{"compound": "WNi3", "space_group": "I4/mmm", "method": "HSE06", "average DOS within approximately ±0.2 eV of the Fermi level [states/eV per atom]": 0.501, "mean Fermi velocity ⟨vF⟩ [10⁵ m/s]": 4.246, "G_VRH [GPa]": 105.3, "polycrystalline Young's modulus (Hill) [GPa]": 280.2, "elastic constant C11 [GPa]": 360.1, "elastic constant C12 [GPa]": 263.3}
{"compound": "monoclinic ordered NaInSe1.5Te0.5", "space_group": "C2, monoclinic", "method": "r2SCAN", "largest normal-mode wavenumber at the simulation cell's Brillouin-zone center [cm⁻¹]": 210.9}
{"compound": "tetragonal Sn2Ru", "space_group": "I4/mcm, tetragonal", "system": "+2% (110) biaxial strain, out-of-plane dimension fixed", "method": "r2SCAN", "average DOS within approximately ±0.2 eV of the Fermi level [states/eV per atom]": 0.616, "strain energy per atom [meV per atom]": 14.15, "average in-plane stress (σxx + σyy)/2 (tensile > 0) [GPa]": 5.425}
{"compound": "tetragonal Ru3Zr5", "space_group": "P4/mmm, tetragonal", "method": "HSE06", "remark": "without LO-TO splitting", "ω_max(Γ) [cm⁻¹]": 263}
{"compound": "CaTiCu2Ge", "space_group": "I-4m2", "system": "on the lattice of CaTiIr2Ge", "method": "PBEsol", "remark": "doubtful", "resistivity ρ at 300 K [μΩ·cm]": 90.5}
{"compound": "trigonal NbTaN", "space_group": "P31m, trigonal", "method": "HSE06", "calculated Eg [eV]": 0.00}
{"compound": "orthorhombic cesium peroxide (CsO)", "space_group": "Cmce, orthorhombic", "system": "uniaxially strained by +2.25% along [010]", "method": "GAM", "remark": "without LO-TO splitting", "ω_max(Γ) [cm⁻¹]": 752, "expt.": "unstrained CsO (Immm): highest zone-centre phonon 742 cm⁻¹ (by Raman scattering)"}
{"compound": "LaAuZn2Si", "space_group": "Imm2", "method": "PBEsol", "average DOS within approximately ±0.2 eV of the Fermi level [states/eV per atom]": 0.355, "G_VRH [GPa]": 49.34, "polycrystalline Young's modulus (Hill) [GPa]": 127.4, "direction-averaged Drude plasma frequency [eV]": 4.809, "ρ0λ averaged over transport directions [10⁻¹⁶ Ω m²]": 15.27, "Poisson's ratio (Voigt–Reuss–Hill average)": 0.291}
{"compound": "tetragonal NiMnTiHf", "space_group": "P4mm, tetragonal", "method": "HSE06", "elastic constant C13 [GPa]": 95.90, "elastic constant C33 [GPa]": 316.5, "elastic constant C44 [GPa]": 68.88, "Poisson's ratio (Voigt–Reuss–Hill average)": 0.304, "polycrystalline longitudinal sound velocity [km/s]": 5.315, "vt (polycrystal) [km/s]": 2.819}
{"compound": "SrClI", "space_group": "P4/nmm", "system": "on the lattice of SrBrI", "method": "GW (G0W0 from HSE06)", "calculated Eg [eV]": 6.07}
{"compound": "trigonal ordered Hg0.375Zn0.625S0.625Se0.375", "space_group": "P3m1, trigonal", "method": "r2SCAN", "a-axis length [Å]": 3.989, "c lattice constant [Å]": 26.69, "crystal density [g cm⁻³]": 5.985, "average distance from each atom to its closest neighbor [Å]": 2.415}
{"compound": "tetragonal Ni2KSe2", "space_group": "I4/mmm, tetragonal", "system": "under 12 GPa pressure", "method": "PBEsol", "relative volume variation [%]": -15.38}
{"compound": "orthorhombic ordered In0.2Ga0.8As0.8P0.2", "space_group": "Imm2, orthorhombic", "method": "LDA", "average electron effective mass [m₀]": 0.03}
{"compound": "InAl5PAs5", "space_group": "Pmm2", "system": "at 8 GPa", "method": "r2SCAN", "remark": "without LO-TO splitting", "ω_max(Γ) [cm⁻¹]": 468}
{"compound": "2H-gallium phosphide", "system": "under biaxial strain of +2.4% in the (10-10) plane", "method": "r2SCAN", "c lattice constant [Å]": 6.488, "crystal density [g cm⁻³]": 3.988, "average distance from each atom to its closest neighbor [Å]": 2.365, "shortest P–X distance (X in the first shell) [Å]": 2.365, "longest P–X distance (X = first-shell neighbor) [Å]": 2.414, "strain component in the direction normal to (10-10) [%]": -1.143, "expt.": "GaP (P63mc): a = 3.839, c = 6.34 Å (nanostructure, powder X-ray diffraction); unstrained GaP (zincblende, F-43m): density 4.13 g/cm³ (300 K)"}
{"compound": "monoclinic AgNaAsCl6", "space_group": "C2, monoclinic", "method": "PBEsol", "E_f [eV atom⁻¹]": -0.84}